First-principles data

PET-OMAD-S (machine-learned potential) gives a Li<sub>Ag</sub> center in NbPd<sub>9</sub>Ag<sub>2</sub> in P4/mmm (1 out of 4) a substitution energy E<sub>sub</sub> of -0.89 eV.
hybrid DFT (HSE06) predicts that a (100) slab of Rh2TbGe2 in I4/mmm, #139 (6.1 Å thick) has a total magnetic moment per atom of 1.26 μ_B/atom.
rev-vdW-DF2 predicts that the (110) surface of Rh4Cu in I4/m (8.4 Å film) has a DOS near E<sub>F</sub> (about ±0.2 eV) of 1.592 states/eV per atom.
vdW-DF-cx gives ScTiN in Pnma a DOS near E<sub>F</sub> (about ±0.4 eV) of 0.810 states/eV per atom.
DFT-PBEsol predicts that a Mn<sub>Ni</sub><sup>0</sup> center (site 2 of 5) in MoMnNi<sub>14</sub> in P4/mmm (32 atoms per supercell) has a DOS near E<sub>F</sub> (about ±0.4 eV) of 1.414 states/eV per atom, a spin polarisation of the electronic states near the Fermi level of -7.99 %, a total spin magnetic moment of the cell of 15.77 μ_B and a largest on-site spin moment of 3.219 μ_B.
TASK predicts that Cs3RbMg4P4 in I4mm (remark: doubtful) has a hole effective mass m<sub>h</sub>* harmonically averaged over directions of 0.959 mₑ.
DFT-PBEsol predicts that an Au<sub>Zn</sub> center (site 2 of 2) in Zn<sub>3</sub>Ta<sub>2</sub>O<sub>8</sub> in C2/c (1 out of 6) has a substitution energy E<sub>sub</sub> of 4.71 eV.
DFT (r2SCAN) predicts that the ScTaO<sub>4</sub> (001) surface in P2<sub>1</sub> (15.4 Å thick layer) has a conduction band minimum below the vacuum level of 0.95 eV.
hybrid DFT (HSE06) gives an O<sub>N</sub> center (next to 1 In and 5 Sc) in Sc<sub>4</sub>InGaN<sub>6</sub> in Pm (1 out of 12) (remark: doubtful: it includes the strain energy of another functional's geometry) a substitution energy E<sub>sub</sub> of -2.12 eV.
hybrid DFT (HSE06) gives NaTi<sub>7</sub>Al<sub>4</sub>N<sub>4</sub> in Aem2 (widely separated impurity pair) a DOS near E<sub>F</sub> (about ±0.4 eV) of 0.283 states/eV per atom.
HSEsol predicts that the ZnMoN<sub>2</sub> (11-20) surface in P6<sub>3</sub>mc (4.3 Å thick layer) has a calculated E<sub>g</sub>^dir of 0.907 eV.
vdW-DF-C09 gives a (101) film of Mn3N2 (about 11 Å thick, with Cd for the outermost Mn) a total magnetic moment per atom of 1.03 μ_B/atom.
HISS predicts that Ti<sub>3</sub>VC<sub>2</sub>N<sub>2</sub> in Cm has a DOS near E<sub>F</sub> (about ±0.4 eV) of 0.291 states/eV per atom.
vdW-DF3-opt1 gives the GaAl<sub>4</sub>AsSb<sub>4</sub> (100) surface in Imm2 (8.6 Å thick layer) a conduction band minimum below the vacuum level of 4.21 eV.
DFT (r2SCAN) predicts that the V<sub>3</sub>Cr (010) surface in Immm (6.2 Å thick layer) has a mean nearest-neighbour (NN) spacing of 2.468 angstrom, a geometric slab thickness excluding atomic radii of 4.148 angstrom and a closest atom–atom distance of 2.453 angstrom.
SCAN+rVV10 gives a C<sub>O</sub> center (site 1 of 3) in Sr<sub>2</sub>Cu<sub>3</sub>O<sub>5</sub> in Cmmm (20% C-doped) a DOS near E<sub>F</sub> (about ±0.4 eV) of 0.271 states/eV per atom.
rev-vdW-DF2 gives InSbSeTe2 in R-3m an enthalpy of formation of -0.25 eV/atom.
PBEsol+D3 predicts that B<sub>4</sub>As<sub>3</sub>P in P6<sub>3</sub>mc (remark: doubtful: it includes the strain energy of another functional's geometry) has an enthalpy of formation of -0.13 eV/atom.
DFT (r2SCAN) gives GaAl3AsP2Bi in Cm an enthalpy of formation of -0.41 eV/atom.
HISS predicts that the Cr<sub>2</sub>MnZnF<sub>8</sub> (100) surface in C2/m (6.8 Å thick layer) (remark: not the ground state) has a total magnetic moment per atom of 1.08 μ_B/atom.
DFT (r2SCAN) gives the TiSnS<sub>4</sub> (001) surface in P2<sub>1</sub>/c (9.1 Å thick layer) an ionisation energy of 5.50 eV.
DFT-PBEsol gives Sc<sub>4</sub>C<sub>2</sub>SbAs in Amm2 a DOS near E<sub>F</sub> (about ±0.4 eV) of 0.294 states/eV per atom.
vdW-DF-C09 gives kesterite CZGS a calculated width of the largest electronic gap close to E<sub>F</sub> of 0.912 eV and a calculated energy gap between occupied and unoccupied states of 0.912 eV. In experiments on Cu2ZnGeS4 (I-4), the band gap is 2.07 eV (300 K, optical transmission).
r2SCAN+rVV10 predicts that AuSb<sub>4</sub>Te<sub>7</sub> in P-3m1 has a DOS near E<sub>F</sub> (about ±0.4 eV) of 0.309 states/eV per atom.